Simulation summary

Experiment gives Mo (Im-3m) a = 3.14 Å (bcc, 293 K) and a density of 10.2 g/cm³ (bcc, 298 K). GGA-PBE predicts that bcc molybdenum has a unit-cell edge length a of 3.160 Å, a mass density of 10.09 g cm⁻³, a mean nearest-neighbor separation of 2.737 Å and a mean Mo–neighbor distance (8 nearest neighbors) of 2.737 Å.

GGA-PBE gives tetragonal ordered Ga₀.₂Al₀.₈P (space group I4̄m2) a unit-cell edge length a of 3.896 Å, a cell length c of 27.49 Å, a mass density of 2.646 g cm⁻³, a mean nearest-neighbor separation of 2.383 Å and a minimum nearest-neighbour distance of 2.380 Å.

r²SCAN gives lead incorporated on the antimony sublattice (PbSb) (5-fold site) in tetragonal LaPd₂Sb₂ (space group P4/nmm) (25% Pb-doped) a unit-cell edge length a of 4.732 Å, a cell length c of 10.44 Å, an average distance from the dopant site to its 5 nearest neighbors of 2.749 Å and a ΔV/V (per-atom volumes) of 1.749 %.

In experiments on Ta2Si (I4/mcm), a = 6.157, c = 5.04 Å (CuAl2 type). GGA-PBEsol predicts that Ta2Si (space group I4/mcm) has a unit-cell edge length a of 6.144 Å and a cell length c of 5.044 Å.

GGA-PBEsol predicts that antimony incorporated on the silicon sublattice (SbSi) in zinc silicate-II (1 out of 4) has a unit-cell edge length a of 7.097 Å, a cell length c of 6.640 Å, an average distance from the dopant site to its 4 nearest neighbors of 1.976 Å and a ΔV/V (per-atom volumes) of 5.022 %.

In the lab, NdAu2Si2 (I4/mmm) shows a = 4.28, c = 10.17 Å (diffraction). GGA-PBEsol predicts that NdAu2Si2 (space group I4/mmm) (remark: not the ground state) has a unit-cell edge length a of 4.266 Å, a cell length c of 10.19 Å, a mass density of 10.64 g cm⁻³, a mean nearest-neighbor separation of 2.593 Å and a minimum nearest-neighbour distance of 2.323 Å.

Experimentally, GaAs (P63mc) has a = 3.989, c = 6.564 Å (powder). GGA-PBEsol gives wurtzite GaAs (space group P63mc) a unit-cell edge length a of 4.010 Å and a cell length c of 6.609 Å.

In experiments on Al2O3 (R-3c), a = 4.758, c = 12.991 Å (sapphire, 298 K) and the density is 3.98 g/cm³ (ceramic, sintered). GGA-PBE gives corundum (alumina) a unit-cell edge length a of 4.809 Å, a cell length c of 13.12 Å, a mass density of 3.865 g cm⁻³, a mean nearest-neighbor separation of 1.874 Å and a minimum nearest-neighbour distance of 1.874 Å.

GGA-PBE gives germanium incorporated on the bismuth sublattice (GeBi) in tetragonal NaBi (space group P4/mmm) (6.25% Ge-doped) a unit-cell edge length a of 3.447 Å, a cell length c of 4.876 Å, an average distance from the dopant site to its 12 nearest neighbors of 3.415 Å and a ΔV/V (per-atom volumes) of -0.488 %.

r²SCAN predicts that Fe substituting for Cd (site 2 of 2) in AgCd2AlTe4 (space group Amm2) (12.5% Fe) has a unit-cell edge length a of 9.009 Å, a unit cell dimension b of 8.947 Å, a cell length c of 12.94 Å, an average distance from the dopant site to its 4 nearest neighbors of 2.676 Å and a ΔV/V (per-atom volumes) of -1.294 %.

GGA-PBE gives lutetium incorporated on the yttrium sublattice (LuY) in C15 YFe₂ (space group Fd3̄m) (1 out of 8) a unit-cell edge length a of 7.245 Å, an average distance from the dopant site to its 16 nearest neighbors of 3.021 Å and a ΔV/V (per-atom volumes) of -0.697 %.

GGA-PBEsol predicts that Ni substituting for Fe (site 2 of 2) in Fe6PtPd (space group P4/mmm) (1 in 24) has a unit-cell edge length a of 5.193 Å, a cell length c of 3.666 Å, an average distance from the dopant site to its 12 nearest neighbors of 2.564 Å and a ΔV/V (per-atom volumes) of -0.199 %.